Crystal; Space group; Case; Theory; Remark; Result; measured
orthorhombic LaNi3Ag2; Cmmm; -; r²SCAN; -; "electron-phonon coupling constant λ 0.206; electron MFP at room temperature 8.403 nm"; -
monoclinic Ga6SbAs5; Cm; -; optB86b-vdW; doubtful: the gap is so narrow that the bands may be crossed or inverted; theoretical bandgap energy 0.08 eV; -
beta-NiMn; -; +3% uniaxial strain along [001]; BLYP; -; mean atomic volume 13.0 Å3/atom; unstrained NiMn (Pm-3m): volume = 13.23 Å³/atom (diffraction)
monoclinic K2Tl3InCl6; C2; -; PBEsol; -; E_form -1.28 eV per atom; -
orthorhombic CdTa2O6; Imm2; -; PBEsol; -; static εr 106.9; -
monoclinic RbSbO2; C2/c; -; r2SCAN+D4; -; theoretical direct band gap 2.525 eV; -
orthorhombic BaSnO3; Pnma; -; PBEsol; -; E_form -2.15 eV per atom; -
orthorhombic HgBe4Se4Te; Imm2; -; HSE06; -; theoretical bandgap energy 2.32 eV; -
tetragonal Co2AlSi; P4/mmm; -; GAM; -; total magnetic moment per atom 0.30 μB/atom; -
monoclinic Cs2SrSn2S4; C2/m; -; r²SCAN; -; "direction-averaged hole mass mh (harmonic mean) 0.672 m₀; max. Γ phonon freq. (computed cell) 296.1 cm⁻¹"; -
ε-Fe2N-type V2C; -; -; LDA; -; mean atomic volume 10.4 Å3/atom; V2C (Pbcn): volume = 10.99 Å³/atom (diffraction)
A15 Ti3Pt; -; -; TM; -; mean atomic volume 15.7 Å3/atom; volume = 15.91 Å³/atom (diffraction)